Simulation summary

At the DFT-r2SCAN level, trigonal Ag2CuSn in P3m1 (at 10 GPa) shows a N(E) within ~0.2 eV of EF of 0.278 states/eV per atom.
At the PBEsol0 level, rhombohedral Cd2SnGeO6 in R3 (on the lattice of Zn2SnGeO6) shows a computed Eg (direct) of 4.087 eV.
According to DFT-PBEsol, rhombohedral CoO in R3m (-1% biaxial strain in the (0001) plane) has a maximum site-projected spin moment of 1.998 Bohr magnetons, an energy difference ΔE with respect to the unstrained lattice of 1.691 meV per atom and a mean biaxial stress (tension positive) of -2.245 GPa. Experimentally, unstrained CoO (NaCl type) has an ordered moment of 3.8 μB (for Co, low temperature, type 2 structure, moment 11.5 deg from [001], neutron diffraction).
According to rigid-ion Morse (force field), TiO2(B) (+1.5% biaxial strain in the (100) plane, other dimensions held) (remark: doubtful: it relaxed to a cell whose proportions differ from the given one's by over 8%) has an energy difference ΔE with respect to the unstrained lattice of 6.383 meV per atom and a mean biaxial stress (tension positive) of 5.270 GPa.
According to DFT-PBE, orthorhombic Na3VAs2Cl2 in Fmm2 has an enthalpy of formation of -0.7 eV/atom.
According to DFT-PBE, GeSiO4 in Cmmm (-3% biaxial strain in the (001) plane) has an average volume per atom of 9 Å^3/atom.
At the DFT (LDA) level, orthorhombic NbSn2 in Fddd (-0.5% uniaxial strain along [010]) shows an a of 5.612 Å, a b lattice parameter of 9.683 Å, a cell parameter along the c axis of 18.93 Å, a mass density of 8.532 g/cc, an average nearest-neighbor distance of 2.843 Å and a distance from niobium to the closest atom in its first coordination shell of 2.799 Å. In the lab, NbSn2 (Fddd) shows a = 5.648, b = 9.86, c = 19.127 Å (diffraction, on the paper's own axes). In the lab, unstrained NbSn2 (Fddd) shows a density of 8.08 g/cm³.
At the DFT-PBEsol level, tetragonal NbO2 in I4_1/a (-0.8% uniaxial strain along [001]) shows an energy difference ΔE with respect to the unstrained lattice of 0.698 meV per atom and a uniaxial stress σ (positive in tension) of -2.300 GPa.
At the DFT-PBE level, rhombohedral Bi2RuFeO6 in R3 (+1.5% uniaxial strain along [0001]) shows a mean ε_trans of -0.346 %.
At the DFT-PBE level, Li2Mg4CoAu in R-3m (+2.4% uniaxial strain along [0001], other dimensions held) shows a N(E) within ~0.2 eV of EF of 0.536 states/eV per atom.
According to DFT (LDA), trigonal Sn4Si4C5Ge3 in P3m1 (at 1.5 GPa) has an average volume per atom of 16 Å^3/atom.
According to SevenNet-0 (machine-learned potential), EuPdPtAs2 in P4/nmm (+3% biaxial strain in the (001) plane, other dimensions held) has an energy difference ΔE with respect to the unstrained lattice of 20.55 meV per atom and a mean biaxial stress (tension positive) of 5.054 GPa.
At the DFT-r2SCAN level, rhombohedral InF3 in R-3c (at 15 GPa) shows an average volume per atom of 12 Å^3/atom. Measurements on InF3 (R-3c) at ambient pressure find a volume of 15.19 Å³/atom (diffraction).
At the r2SCAN+rVV10 level, MoWS2Se2 in P-6m2 shows a computed Eg of 0.7 eV. Experiment gives MoWS2Se2 (alloy, P63/mmc) an optical gap of 1.74 eV (nanostructure, UV-Vis absorbance).
According to HSE06@PBE, rhombohedral Ag2TaNbO6 in R-3 has a computed Eg of 3.4 eV.
According to SevenNet-0 (machine-learned potential), rhombohedral TaSi7C8 in R3m has a C44 of 86.94 GPa, a Poisson's ratio (Voigt–Reuss–Hill average) of 0.281, a polycrystalline longitudinal elastic wave velocity vl of 8.739 km/s, an aggregate shear-wave velocity VS of 4.821 km/s and a Debye temperature (elastic) of 721.4 K.
According to DFT-PBE, hexagonal CaTiCo10 in P6/mmm (-3% biaxial strain in the (0001) plane) (remark: doubtful) has an a of 4.630 Å, a cell parameter along the c axis of 8.119 Å, a mass density of 7.460 g/cc, an average nearest-neighbor distance of 2.413 Å, a distance from calcium to the closest atom in its first coordination shell of 2.673 Å and a longest Ca bond length in the first coordination shell of 2.673 Å.
According to PET-MAD-S 1.6 (machine-learned potential), monoclinic Ga3AsSb2 in Cc (P1 order) has a ΔE vs. Imm2 order of -1.444 meV per atom.
At the DFT-PBEsol level, a 2D form of SnZrS4 shows a computed Eg of 0.2 eV.
According to DFT-PBEsol, marcasite-type OsP2 (+1.6% uniaxial strain along [010]) (remark: doubtful) has a mean high-frequency relative permittivity of 18.00 and a directionally averaged long-wavelength refractive index of 4.243.
According to HSEsol, a 2D form of InSbSeTe2 has a computed Eg (direct) of 1.205 eV.
At the DFT-PBE level, cubic Cu3HgC in Pm-3m (+2.4% biaxial strain in the (001) plane, other dimensions held) shows a lowest zone-centre optic mode frequency (negative when imaginary) of 72.58 cm⁻¹.
At the rev-vdW-DF2 level, rhombohedral GeBiSbS4 in R3m (-1% biaxial strain in the (0001) plane) shows an a of 3.873 Å, a cell parameter along the c axis of 38.13 Å, a mass density of 5.347 g/cc, an average nearest-neighbor distance of 2.684 Å, a distance from bismuth to the closest atom in its first coordination shell of 2.745 Å and a longest Bi bond length in the first coordination shell of 2.922 Å.
At the PBE+U level, Ni6CrO8 in R-3m shows an average volume per atom of 10 Å^3/atom.